Simulation summary

Formula & Symmetry & experimental value & Method & Volume per atom [Å³/atom] \\
\hline
Al1 Cu4 Sc1 Si1 Ti1 & P4/mmm, #123 & - & PBEsol & 13.4 \\
Ga2 Se3 & I4$_1$md, #109 & Ga2 Se3 (Cc): volume 24.56 Å³/atom (diffraction) & PBEsol & 27.5 \\